Calculated properties

Compound	Space group	Method	Computed band gap [eV]	expt.
MnRb6S4	P63mc	HSE06	2.47	-
BaCu2GeSe4	P3121	HSE06	1.67	band gap = 1.88 eV (powder)
CeCl8Na2Ti	P2/m	HSE06	3.02	-
Ba3Ti2O6	I4/mmm	HSE06	0.00	-
ZnSnBi2	I-42d	HSE06	0.00	-
Cd2OSe	Cmc21	r2SCAN	0.00	-
(NH4)2In2B2P4O16(OH)2	P-1	HSE06	6.32	-
Au2Cl3	Fdd2	HSE06	1.06	-